* rock-salt MgSe (space group Fm-3m, cubic), (001)-oriented surface, 10.9 Å thick film: r2SCAN IP 5.63 eV
* SnGe4SeTe4 (space group R3m, rhombohedral), (11-20)-oriented surface, 4.2 Å thick film: PBEsol IP 4.54 eV
* orthorhombic MgGeN2, (100)-oriented surface, 5.5 Å thick film: PBEsol IP 4.98 eV
* Hf2Se3S (space group Cm), sheet, 1 layer: PBEsol IP 5.58 eV
* Na4ZrCO6 (space group C2, monoclinic), (100)-oriented surface, 14.0 Å thick film: PBE IP 4.42 eV
* MgAl2H8, ultrathin sheet: PBE IP 7.74 eV
* 2H-WS2 (space group P63/mmc), sheet, 1 layer: LDA IP 5.95 eV; vs expt.: WS2 (R3m): ionisation energy = 5.74 eV (film, 1 layer)
* Sn2S3Se (space group Cm), sheet, 2 layers: HSE06@PBE (remark: doubtful) IP 6.62 eV
* TlAlBr4 (space group C2/m), sheet, 2 layers: PBE0@PBE IP 7.48 eV
* In6Se5S (space group Cm), sheet, 1 layer: PBE+D3(BJ) (remark: doubtful) IP 6.06 eV
* BaCa2Sb2 (space group P-3m1, trigonal), (11-20)-oriented surface, 7.6 Å thick film: HSE06@PBE IP 4.08 eV
* corundum-type In2O3, (10-11)-oriented surface, 4.6 Å thick film: RPBE IP 5.69 eV; vs expt.: In2O3 (Ia-3): ionisation energy = 8.15 eV